Calculated properties

Formula & Space group & Method & Result & measured \\
\hline
GaGeTe & R-3m & DFT-HSE06 & theoretical lowest direct bandgap 0.89 eV & - \\
orthorhombic Cs$_{2}$NO$_{2}$Cl & Pmc2$_{1}$, #26 & HSE06+D3 & theoretical lowest direct bandgap 4.56 eV; mass density 3.86 g/cc; formation energy ΔE$_{cp}$ relative to the most competing phases 15 meV/atom & - \\
rhombohedral SbBr$_{3}$ & R-3, #148 & DFT-HSE06 & theoretical lowest direct bandgap 3.37 eV; theoretical electronic band gap E$_{g}$ with SOC included 3.20 eV & - \\
cubic FeTaAs & F-43m, #216 & DFT-HSE06 & theoretical lowest direct bandgap 2.56 eV & - \\
tetragonal Ga$_{2}$Se$_{5}$ & I4/m, #87 & DFT-HSE06 & theoretical lowest direct bandgap 2.36 eV & - \\
rhombohedral Ga$_{2}$MgGeO$_{6}$ & R3, #146 & DFT-HSE06 & theoretical lowest direct bandgap 4.93 eV; mass density 5.77 g/cc; formation energy ΔE$_{cp}$ relative to the most competing phases 56 meV/atom & - \\
YAgO2 & P63/mmc & DFT-HSE06 & theoretical lowest direct bandgap 3.17 eV; mass density 6.65 g/cc; formation energy ΔE$_{cp}$ relative to the most competing phases 152 meV/atom & - \\
Ba2PbCl6 & Fmm2 & DFT-HSE06 & theoretical lowest direct bandgap 4.77 eV; theoretical electronic band gap E$_{g}$ with SOC included 3.97 eV & - \\
hexagonal TiBaS$_{3}$ & P6$_{3}$mc, #186 & DFT-HSE06 & theoretical lowest direct bandgap 0.73 eV & TiBaS3 (quasi-1D hexagonal, P63cm): band gap 0.28 eV (optical absorption) \\
CuAu-ordered InCuS$_{2}$ & P-4m2, #115 & r2SCAN+rVV10 & theoretical lowest direct bandgap 0.33 eV & InCuS2 (chalcopyrite, I-42d): band gap 1.5 eV (298 K) \\
orthorhombic MgSbAs & I2$_{1}$2$_{1}$2$_{1}$, #24 & DFT-HSE06 & theoretical lowest direct bandgap 1.40 eV; mass density 4.52 g/cc & - \\
monoclinic TlAsF$_{4}$ & P2$_{1}$/m, #11 & DFT-HSE06 & theoretical lowest direct bandgap 5.64 eV; mass density 4.43 g/cc; formation energy ΔE$_{cp}$ relative to the most competing phases 6 meV/atom & - \\